1. germanium carbide (GeC) (space group P$\bar{6}$m2): DFT-PBEsol theoretical widest band gap in the vicinity of the Fermi level 0.482 eV, theoretical energy gap between occupied and unoccupied states 0.482 eV
2. Y3ScO6 (space group P3m1), N substituting for O (next to 4 Y), 1 in 18: DFT-PBEsol cell spin magnetic moment 1 μB
3. Co4GeSi3 (space group R3), neutral Co vacancy (next to 6 Co, 1 Ge and 6 Si), 32-atom cell, from the pure elements: WC (remark: doubtful: it includes the strain energy of another functional's geometry) formation enthalpy 1.3 eV
4. TiNiSi$_{4}$ (space group R$\bar{3}$m), neutral Ti monovacancy, 24-atom cell: DFT-PBEsol mean radial displacement of the defect's first coordination shell (positive outward) -0.075 angstrom, largest atomic shift in the host crystal 0.091 angstrom
5. SrMg (space group Pm-3m), (110) surface, 14.8 Å film: DFT-PBE theoretical E$_{gap}$ 0.0 eV
6. rhombohedral Bi (space group R-3m): DFT-PBE cell volume per atom 37 Å3/atom [experiment: volume = 35.38 Å³/atom (diffraction)]
7. aluminum tantalate (AlTaO$_{4}$) (space group I4$_{1}$md), (110) surface, 4.6 Å film: HSE06@PBE theoretical minimum vertical band gap 5.748 eV
8. TiVO4 (space group P-421m), (100) surface, 6.8 Å film: WC vacuum work function 5.3 eV
9. Ti3WCN (space group C2): PET-MAD-S 1.6 (machine-learned potential) cell volume per atom 13 Å3/atom
10. Rb$_{2}$CdI$_{4}$ (space group I4/mmm): B3LYP theoretical E$_{gap}$ 2.9 eV
11. wurtzite ZnTe (space group P63mc): r2SCAN+D3(BJ) (remark: doubtful: it includes the strain energy of another functional's geometry) formation energy -0.5 eV per atom [experiment: ZnTe (F-43m): formation enthalpy = -119 kJ/mol, or -0.618 eV per atom (at 298 K)]
12. L12 AgPt3 (space group Pm-3m), (111) surface, 6.8 Å film: r2SCAN+rVV10 DOS near E$_{F}$ (about ±0.2 eV) 1.040 states/eV per atom
13. lithium osmate (LiOsO$_{3}$) (space group R$\bar{3}$c), (11$\bar{2}$0) surface, 7.6 Å film: DFT (r2SCAN) surface formation energy 1.5 J/m2
14. CsCl-type TiFe: DFT-PBEsol cell volume per atom 12 Å3/atom [experiment: volume = 13.18 Å³/atom (diffraction)]
15. SnSi$_{5}$C$_{6}$ (space group Cm), P atom occupying a C lattice site (site 4 of 6), 1 in 12: DFT (r2SCAN) (remark: doubtful: it includes the strain energy of another functional's geometry) ΔE$_{sub}$ 3.0 eV
16. Si5C3 (space group P-43m): revPBE formation energy 0.2 eV per atom